DFT-PBE predicts that manganese(II) titanate-II has a V/N of 10.8 Å³ per atom. As measured, MnTiO3 (R-3) has a volume of 10.89 Å³/atom (diffraction). DFT (r2SCAN) predicts that KLuCdF6 in P-3 has a V/N of 13.5 Å³ per atom. r²SCAN+U gives Sr₄Mn₃O₉ in Immm a V/N of 12.9 Å³ per atom. DFT (r2SCAN) predicts that YBeSi in I4̄m2 has a V/N of 17.5 Å³ per atom. DFT (r2SCAN) predicts that Re₂SiC in P6₃/mmc has a V/N of 11.9 Å³ per atom. DFT (r2SCAN) gives MgCuAs in P4/nmm a V/N of 16.4 Å³ per atom. When it is measured, the volume is 16.31 Å³/atom (diffraction). r²SCAN+rVV10 predicts that RbF (rubidium fluoride) in Amm2 has a V/N of 19.5 Å³ per atom. Measurements on RbF (Fm-3m) find a volume of 22.43 Å³/atom (diffraction). DFT-PBE predicts that BaSF in C2/m has a V/N of 23.3 Å³ per atom. As measured, BaSF (C2/m) has a volume of 22.68 Å³/atom (293 K, diffraction). DFT (r2SCAN) gives ordered Rb₀.₅K₀.₅Si in C2/c (non-spin-polarized) a V/N of 33.3 Å³ per atom. DFT-PBE predicts that Cs2NiPdF6 in Fm-3m has a V/N of 16.2 Å³ per atom. DFT (r2SCAN) predicts that RhPdCd₂ in Fm3̄m has a V/N of 16.5 Å³ per atom. r²SCAN+U+rVV10 gives Mn₅Br₁₂ in P1 a V/N of 27.5 Å³ per atom.